With PBE, we obtain for SrAl2ZrO6 in R32 (pressure: 8 GPa) an electron effective mass m* of 1.43 mₑ.
Calculations on CdSnSe2 in R-3m (on the lattice of PbSnSe2) with PBE yield an average nearest-neighbor distance of 3.039 Å and a ⟨dNN⟩ (Cd site, 6-fold coordination) of 3.007 Å.
Calculations on L10 NiCu ((100)-plane biaxial strain: +1.5%) with LDA yield a volume per atom of 10.7 Å³ per atom.
With PBEsol, we obtain for tetragonal SnF2 (uniaxially strained by +4.5% along [001], zero transverse strain) an electron effective mass m* of 0.66 mₑ.
With PBEsol, we obtain for B2NP in P3m1 an isotropic shear modulus μ (Hill approximation) of 191.0 GPa, an isotropic Young's modulus in the Voigt–Reuss–Hill (VRH) scheme of 446.0 GPa, a C11 of 462.6 GPa, a C12 of 92.87 GPa, a C13 of 63.87 GPa and a C33 of 666.0 GPa.
Experiment gives GeO2 (P42/mnm) a band gap of 4.6 eV (rutile). Calculations on rutile GeO2 in P4_2/mnm with LDA yield a computed band gap of 1.28 eV.
Calculations on Co2IrAg in Pmm2 with PBE yield an electronic density of states near the Fermi level (within about 0.2 eV) of 1.035 states/eV per atom, a mean Fermi velocity ⟨vF⟩ of 2.575 10⁵ m/s, a spin polarisation in the vicinity of the Fermi level of -38.15 % and a max. atomic spin moment ms of 1.850 μ_B.
Calculations on Mo4AlS8 in F-43m ((001)-plane biaxial strain: -1.5%) with PBEsol (remark: doubtful: the average over energy may be far from the value at the Fermi level itself, and can even change the other way) yield an electronic density of states near the Fermi level (within about 0.4 eV) of 0.367 states/eV per atom.
With LDA, we obtain for In4Ga3AlN8 in Pm (remark: doubtful: it includes the strain energy of another functional's geometry) a heat of formation of -0.50 eV atom⁻¹.
In the lab, PtS2 (P-3m1) shows a volume of 18.26 Å³/atom (diffraction). Calculations on PtS2 in P6_3mc with PBE+D3(BJ) yield a volume per atom of 18.5 Å³ per atom.
With LDA, we obtain for NbW in R-3m an electronic density of states near the Fermi level (within about 0.2 eV) of 1.109 states/eV per atom and an energy relative to the Cmmm phase of 504.4 meV/atom.
Calculations on Fe2GeS2Se in Pc with GLLB-SC yield an electron effective mass m* of 1.00 mₑ.
In experiments on unstrained Nb3Sb (Pm-3n), the band gap is 0 eV (a metal, no gap). With PBE, we obtain for Nb3Sb in Pm-3n (+0.8% uniaxial strain along [001]) a computed band gap of 0.00 eV.
Calculations on Mg3SSeTe in P3m1 with PET-OMat-S+D3(BJ) (machine-learned potential) yield a C44 of 11.25 GPa, a polycrystalline Poisson's ratio ν (Hill average) of 0.373, an aggregate compressional wave velocity VP of 4.427 km s⁻¹, an isotropic aggregate VS of 1.995 km s⁻¹ and a Debye temperature from elastic wave velocities of 224.0 K.
With r²SCAN, we obtain for NiPdSi2 in P2_1 an electronic density of states near the Fermi level (within about 0.2 eV) of 0.270 states/eV per atom.
With PET-OMat-S (machine-learned potential), we obtain for Ir2PtNiGe4 in Pm (remark: without LO-TO splitting) a highest phonon wavenumber at q = 0 (without LO–TO splitting) of 263 cm⁻¹.